{"compound": "ZrPt2Si2", "space_group": "P4/nmm, No. 129", "system": "(100)-oriented surface, 7.8 Å thin film", "method": "optPBE-vdW", "density of states within about 0.2 eV of the Fermi energy [states/eV per atom]": 0.475}
{"compound": "MgSn4ZnO6", "system": "neutral Mg-on-Sn antisite (site 3 of 4) in a sheet, supercell of 36 atoms", "method": "hybrid DFT (HSE06)", "remark": "doubtful", "IP [eV]": 5.59}
{"compound": "NaCrSe2", "space_group": "R3m, No. 160", "system": "(11-20)-oriented surface, 5.6 Å thin film", "method": "DFT (r2SCAN)", "E_vac − EF [eV]": 4.44}
{"compound": "high-pressure clinoenstatite (MgSiO3)", "space_group": "C2/c", "system": "Sb substituting for Si, 25% Sb", "method": "DFT (LDA)", "total spin moment ms of the cell [Bohr magnetons]": 0.974, "highest spin moment of any atom [Bohr magnetons]": 0.208}
{"compound": "Ta5V5Ge6", "space_group": "Amm2, No. 38", "system": "Ga-on-Ge substitution (site 2 of 4), 1-in-12 replacement", "method": "r2SCAN+SOC", "density of states within about 0.4 eV of the Fermi energy [states/eV per atom]": 0.576}
{"compound": "BaRh2In", "system": "(10-10) film, about 12 Å thick (on the ordered crystal's own axes), with Cu for the outermost Rh", "method": "HSE12", "calculated band gap [eV]": 0.00}
{"compound": "RhCu8", "space_group": "I4/mmm, No. 139", "system": "Ag-on-Cu substitution (next to 10 Cu and 2 Rh), 1-in-24 replacement", "method": "hybrid DFT (HSE06)", "density of states within about 0.4 eV of the Fermi energy [states/eV per atom]": 0.283}
{"compound": "BaAlInPo4", "space_group": "I222, No. 23", "method": "PET-MAD-S 1.6 (machine-learned potential)", "cell volume per atom [Å³/atom]": 39.6}
{"compound": "CsClF6", "space_group": "R-3m, No. 166", "system": "(11-20)-oriented surface, 8.6 Å thin film", "method": "PBEsol+D3", "electron affinity [eV]": 4.72}
{"compound": "La6RhCo", "space_group": "R-3", "system": "(11-20) surface, 10.1 Å film", "method": "hybrid DFT (HSE06)", "remark": "doubtful: it includes the strain energy of another functional's geometry", "surface energy γ [J/m²]": 0.81}
{"compound": "KIrF6 (potassium hexafluoroiridate(V))", "space_group": "R-3m, No. 166", "system": "(11-20)-oriented surface, 7.6 Å thin film", "method": "r2SCAN+rVV10", "surface energy γ [J/m²]": 0.19}
{"compound": "beta-indium monoselenide", "method": "r2SCANh", "calculated largest gap near EF [eV]": 1.385, "calculated E_LUMO − E_HOMO [eV]": 1.385, "measured": "band gap 1.34 eV (as the energy of the lowest free exciton, at 17 K, by optical absorption, on a single crystal)"}